Cs2Cd3Te4 in P2/c / r²SCAN+rVV10 / V/N: 38.0 Å^3/atom; vs measured: Cs2Cd3Te4 (Ibam): volume 37.08 Å³/atom (diffraction)
ordered MgIn2Se1.5S2.5 in Cm, #8 / r²SCAN+rVV10 / enthalpy of formation: -0.99 eV per atom
Cu2CdSiTe2S2 in C2 / hybrid DFT (HSE06) / aa component of the lattice thermal conductivity tensor at 300 K (phonon Boltzmann equation, DFT-HSE06): 3.22 W/(m·K) / lattice contribution to the thermal conductivity along b at 300 K (Boltzmann transport, HSE06 hybrid functional): 3.62 W/(m·K) / component of the lattice thermal conductivity tensor along c at 300 K (DFT-HSE06, BTE): 3.65 W/(m·K) / Λ at κ_cum/κL = 0.5 (HSE06 phonon BTE, 300 K): 127.6 nm / average isotopically pure lattice thermal conductivity at 300 K (BTE, HSE06): 3.51 W/(m·K) / proportion of heat-carrying phonon scattering due to 4-phonon interactions at 300 K (Peierls-Boltzmann equation, HSE06 hybrid functional): 13.5 %
Sr2HfO4 (strontium hafnium oxide) in P4_2/ncm, #138, (110) slab / DFT (r2SCAN) / γ_surf: 1.13 J/m²
Sr2AgCuO4 in C2/m / r²SCAN+U / modulus of rigidity (G): 39 GPa / Young's modulus (Y): 103 GPa
(11-24) ordered Ba0.5Sr0.5VO3 surface in P6_3/mmc, #194 / DFT (r2SCAN) / γ_surf: 0.87 J/m²
chalcopyrite magnesium silicon nitride in I-42d, #122, temperature: 300, grain: 20, mass of: Si, mass: 72.6 / Boltzmann equation in r²SCAN+rVV10, with Si's mass set to 72.6 / off-diagonal share of the phonon thermal conductivity at 300 K from r2SCAN Boltzmann transport with one atomic species assigned a different mass: 0.51 % / four-phonon scattering fraction for heat-carrying modes at 300 K from the Boltzmann transport equation with r2SCAN and an altered atomic mass for one element: 1.6 % / κ-weighted median phonon MFP at 300 K with mass substitution on one element (Boltzmann transport, r2SCAN meta-GGA): 132.3 nm / κph,a (300 K, r2SCAN BTE, modified mass for one atomic species): 63.02 W/(m·K) / b-axis lattice thermal conductivity at 300 K (BTE, r2SCAN) with the atomic mass of one element changed: 63.02 W/(m·K) / r²SCAN Boltzmann transport lattice thermal conductivity κ_lat along c at 300 K with an artificial mass for one element: 64.31 W/(m·K)
intermetallic ErHgTl in P6_3mc, #186 / DFT (r2SCAN) / electron-phonon resistivity at 300 K: 43.1 uOhm cm
MoBO3 in R-3c, #167, temperature: 300, grain: 20 / r²SCAN+U (remark: without scattering by spins) / lattice thermal conductivity along the most conductive direction at 300 K (BTE, r2SCAN+U): 39.10 W/(m·K) / κl,avg (300 K, isotopically pure, BTE, r²SCAN+U): 40.57 W/(m·K) / lattice thermal conductivity along the a axis at 300 K from the Boltzmann transport equation with r2SCAN+U: 39.10 W/(m·K) / κ_lat,b (300 K, BTE, r²SCAN+U): 39.10 W/(m·K) / κph ∥ c (300 K, BTE, r2SCAN with Hubbard U): 34.35 W/(m·K)
La4Se4I in I4/m, #87 / r²SCAN+rVV10 / enthalpy of formation: -2.13 eV per atom
W5Ir2B14 (tungsten iridium boride) in P2_1/m, #11 / DFT (r2SCAN) / enthalpy of formation: -0.34 eV per atom
In2Al3As5 in I-4m2 / r²SCANh, of the electrons alone, at long wavelengths / optical birefringence: 0.009 / optical refractive index: 2.994
Fe2CoNi in Pmmm, (104) surface / DFT (r2SCAN) / vacuum work function: 4.79 eV
intermetallic LaAu3In2 in P6_3/mmc, #194 / DFT (r2SCAN) / calculated band gap Eg: 0.00 eV
CoMoTe4 (cobalt molybdenum telluride) in R3m, #160, spin-orbit: if heavy / Eliashberg theory (on r²SCAN's linear response, with PBEsol's spin-orbit correction) / isotropic Migdal–Eliashberg critical temperature: 3.4 K / anisotropic Eliashberg Tc (r2SCAN, with any spin-orbit correction): 3.3 K / total EPC strength: 0.82 / r2SCAN logarithmically averaged phonon energy ħω_log, with the spin-orbit coupling correction if any: 8.2 meV / electronic heat capacity coefficient calculated with r2SCAN, after any correction for spin-orbit interaction: 7.94 mJ/(mol K²) / clean-limit London penetration depth (r2SCAN, with any spin-orbit correction): 123 nm
cadmium metatantalate in R3, #146 / r²SCANh / high-frequency dielectric constant: 4.77 / lowest zone-center optical phonon frequency: 63 cm-1 / highest zone-centre vibrational frequency including the LO shift: 970 cm-1
Er2HfS5 (erbium hafnium sulfide) in C2/m, #12, temperature: 300 / DFT-PBEsol / largest principal value of the PBEsol BTE lattice thermal conductivity tensor at 300 K: 7.22 W/(m·K) / κl,avg (300 K, isotopically pure, BTE, PBEsol): 5.01 W/(m·K) / four-phonon scattering fraction for heat-carrying phonons at 300 K (BTE, PBEsol): 9.0 % / Λ50 (PBEsol phonon BTE, 300 K): 66.5 nm / phonon thermal conductivity in the a direction at 300 K from the BTE with PBEsol force constants: 2.17 W/(m·K) / lattice thermal conductivity along the b axis at 300 K from the Boltzmann transport equation with PBEsol: 7.22 W/(m·K)
Cu2S in P6122 / hybrid DFT (HSE06) / calculated band gap Eg: 1.16 eV; vs measured: Cu2S (chalcocite, P21/c): band gap 1.2 eV (direct)
Gd5Ti2TaO14 (gadolinium titanium tantalum oxide) in P1, #1 / hybrid DFT (HSE06) / calculated band gap Eg: 4.75 eV
Zr3WN6 (zirconium tungsten nitride) in Cmc2_1, #36 / DFT (r2SCAN) / max. principal κL (300 K, BTE, r2SCAN): 7.74 W/(m·K)
Ca4AgO5 in I4/m / r²SCAN, for the best-conducting or the mean polarisation / energy ħω_pl of the lowest plasma resonance (highest-conductivity or mean polarisation): 1.84 eV
ScGaS3 in P61, (11-20) surface / DFT (r2SCAN) / γ_surf: 0.53 J/m²
intermetallic LaNiGa2 in I4_1/amd, #141 / DFT (r2SCAN) / K0: 91 GPa
SrAcGaTiO6 in F-43m, #216 / DFT (r2SCAN) / total magnetic moment per atom: 0.00 μB/atom